At the PBEsol level, hexagonal Ni2In [P63/mmc] (at 4.5 GPa) shows a volume of 13 Å³ per atom. Measurements on Ni2In (P63/mmc) at ambient pressure find a volume of 12.97 Å³/atom (diffraction).